{"formula": "GeS", "sg": "R-3m", "xc": "r2SCAN+rVV10", "formation energy from the elements [eV atom⁻¹]": -0.27, "measured": "GeS (orthorhombic, Pnma): formation enthalpy = -69 kJ/mol"}
{"formula": "LiAlCr4O8", "sg": "F-43m", "case": "(311) slab", "xc": "r2SCAN+U", "remark": "may be polar", "surface energy γ [J/m2]": 1.68}
{"formula": "In3S4", "sg": "Cm", "xc": "r2SCAN meta-GGA", "volume per atom [Å³/atom]": 24.1, "measured": "In3S4 (Fd-3m): volume = 22.02 Å³/atom (diffraction)"}
{"formula": "TbInF4", "sg": "Cm", "xc": "HSE06 hybrid DFT", "remark": "4f levels left out", "calculated E_gap [eV]": 3.36}
{"formula": "Na6VPS8", "sg": "P-4", "xc": "HSE06 hybrid DFT", "calculated lowest direct bandgap [eV]": 2.60, "ρ [g/cc]": 2.27, "energy above the convex hull of competing phases [meV atom⁻¹]": 19}
{"formula": "LiInTi2O6", "sg": "Pmc21", "xc": "r2SCAN meta-GGA", "ρ [g/cc]": 4.97, "energy above the convex hull of competing phases [meV atom⁻¹]": 29, "cohesive energy [eV atom⁻¹]": 5.83}
{"formula": "WMoTe2S2", "sg": "Pmn21", "xc": "r2SCAN+rVV10", "volume per atom [Å³/atom]": 22.6}
{"formula": "Li5CoN4", "sg": "P4/m", "xc": "r2SCAN meta-GGA", "formation energy from the elements [eV atom⁻¹]": -0.28}
{"formula": "MnScGaS4", "sg": "Pnma", "case": "gap: HSE06, wavelength: 589, thickness: 500", "xc": "r2SCAN with independent particles and HSE06's gap, at long wavelengths", "zero-frequency IPA refractive index n(0)": 2.47, "static birefringence Δn (IPA)": 0.086}
{"formula": "Li3ScTi4Co2Ni3Ge5", "sg": "P1", "xc": "HSE06 hybrid DFT", "calculated lowest direct bandgap [eV]": 1.33}
{"formula": "GeSi2", "sg": "P-3m1", "xc": "HSE06 hybrid DFT", "calculated lowest direct bandgap [eV]": 1.90, "calculated band gap with SOC [eV]": 1.02}
{"formula": "NaGa3(SeO4)2F6", "sg": "R-3m", "xc": "a calculation of effective masses (r2SCAN on HSE06's structure, without spin-orbit coupling)", "absolute CBM offset between spin channels [eV]": 0.00, "CB to CB+1 separation ΔE at the CBM k-point [eV]": 1.77, "minimum splitting between the top two valence bands near the VBM [eV]": 0.00, "minimum eigenvalue of the hole effective-mass tensor [m0]": 8.27, "mh* along the heaviest direction [m0]": 9.44, "energy separation between the VBM and the opposite-spin valence band edge [eV]": 0.00}
{"formula": "RbBa3O2", "sg": "Pmmn", "case": "(101) slab", "xc": "r2SCAN meta-GGA", "surface energy γ [J/m2]": 0.19}
{"formula": "Li3B2C6", "sg": "P6/mmm", "xc": "r2SCAN meta-GGA", "G [GPa]": 145, "Young's modulus E [GPa]": 338}
{"formula": "Li2SrTiS4", "sg": "I-42m", "xc": "r2SCAN meta-GGA", "volume per atom [Å³/atom]": 21.6}
{"formula": "zinc diarsenide", "sg": "P41212", "case": "temperature: 600, bands: hse06, carriers: electrons, doping: 19", "xc": "AMSET without the carriers' screening of phonons (r2SCAN's bands fitted to HSE06's, with spin-orbit coupling)", "n-type carrier mobility at 600 K computed with AMSET [cm² V⁻¹ s⁻¹]": 74, "AMSET-calculated n-type mobility at 600 K along the axis with the second-highest mobility [cm² V⁻¹ s⁻¹]": 96, "fraction of electron scattering due to polar phonons in the pure crystal at 600 K [%]": 89, "inverse electron lifetime due to polar phonons in the impurity-free crystal at 600 K [per ps]": 26.8, "AMSET-calculated mobility at 600 K for an electron concentration of 10¹⁹ cm⁻³ [cm² V⁻¹ s⁻¹]": 43, "σ (AMSET, ne = 10¹⁹ cm⁻³, T = 600 K) [S/cm]": 69}